DFT results

Ni₄LaSi₂ (I4/mcm) was studied in r2SCAN+rVV10, where its mean atomic volume equals 13.8 Å³ per atom. The (010) surface of Ge5S2SeTe2 (Cm) (5.9 Å film) was studied in hybrid DFT (HSE06), where its ionization energy equals 4.97 eV. Ga substituting for Sc in rock-salt ScS (Fm-3m) (1 in 16) was studied in hybrid DFT (HSE06), where its near-Fermi-level density of states (DOS, window half-width ≈ 0.4 eV) equals 0.384 states/eV per atom. A neutral Mn monovacancy in Ni₂PdMn (P4/mmm) (32-atom host supercell, chemical potentials taken from the elemental phases) was studied in DFT (PBEsol), where its formation enthalpy equals 2.12 eV. Within DFT (r2SCAN), a neutral As vacancy (site 2 of 3) in InGa7P2As6 (Cmm2) (32-atom cell) is found to have a mean outward relaxation of the nearest neighbours around the defect of -0.185 Å and a largest atomic shift in the host crystal of 0.980 Å. Within DFT (PBEsol), Po (Pm3̄m) is found to have a mean atomic volume of 35.8 Å³ per atom. As measured, Po (Pm-3m) has a volume of 37.43 Å³/atom (283 K, diffraction). Within DFT-LDA, neutral La on the Y site in Ga₄YLa₃ (P4/mmm) (cell size N_atoms = 32) is found to have a near-Fermi-level density of states (DOS, window half-width ≈ 0.4 eV) of 0.626 states/eV per atom. Within rMS-RPBEl, neutral Ni on the Pt site in NiPdPtCr (F222) (32-atom host supercell, chemical potentials taken from the elemental phases) (remark: doubtful: it includes the strain energy of another functional's geometry) is found to have a formation enthalpy of 0.72 eV.